Simulation summary

* CaMgSi [Pnma], (010) facet, slab thickness = 6.6 Å: GGA-PBEsol γ_surf 1.12 J m⁻²
* Ru [Fm-3m], (110) surface, 13.2 Å film: GGA-PBE calculated E_gap 0.00 eV; vs experimental value: bulk Ru (P63/mmc): band gap = 0 eV (a metal, no gap)
* GaAs, (110) facet, slab thickness = 8.0 Å: Tersoff (force field) γ_surf 0.92 J m⁻²; vs experimental value: surface energy = 0.86 J/m² (zinc-blende, (110) face)
* cubic Laves phase ScIr₂, point defect Pt_Ir, dopant: Pt, 6.25%: GGA-PBEsol density of states within about 0.4 eV of the Fermi energy 0.744 states/eV per atom
* HfTiO₄ [P2₁/m], (010) facet, slab thickness = 5.8 Å: GGA-PBEsol valence band maximum below the vacuum level 7.58 eV
* tetragonal Mn₂As, (001) facet, slab thickness = 19.0 Å: r²SCAN (remark: doubtful: it includes the strain energy of another functional's geometry) γ_surf 0.84 J m⁻²
* Mg₂AgZn [Fm3̄m], (110) facet, slab thickness = 14.1 Å: PET-OMat-S (machine-learned potential) γ_surf 0.69 J m⁻²
* SnSiO₄ [Cmmm], (010) facet, slab thickness = 9.7 Å: LAK calculated E_gap 2.13 eV
* TiAgAl2 [P4/mmm]: r2SCAN+D3(BJ)-ATM heat of formation -0.27 eV atom⁻¹
* B2 AuZn [Pm-3m], (110) surface, 13.5 Å film: GGA-PBE γ_surf 0.74 J m⁻²
* scheelite-type ZrSiO₄, (001) facet, slab thickness = 10.6 Å: PBE+rVV10L (remark: doubtful: it includes the strain energy of another functional's geometry) γ_surf 1.15 J m⁻²
* Zr₂Ti₃Nb [P6̄m2]: r²SCAN (remark: doubtful: the cell and its end members may not have kept one structure) ΔE_mix vs. P6̄m2 ZrTi₂ and P6̄m2 ZrNb₂ 14.44 meV/atom
* delta-TiH2 [Fm-3m], (111) surface, 7.7 Å film: GGA-PBEsol (remark: doubtful: it includes the strain energy of another functional's geometry) γ_surf 1.58 J m⁻²
* karrooite (MgTi₂O₅), (001) facet, slab thickness = 5.0 Å: revTPSS valence band maximum below the vacuum level 5.92 eV
* TiNbN₂ [I4₁/amd], (001) facet, slab thickness = 10.7 Å: r²SCAN density of states within about 0.2 eV of the Fermi energy 0.434 states/eV per atom
* AuScSSe [P3m1], freestanding sheet, number of layers: 3: HSE06 (remark: doubtful: the run may have ended in a false, metastable or unconverged electronic or spin state) CBM depth below vacuum 5.38 eV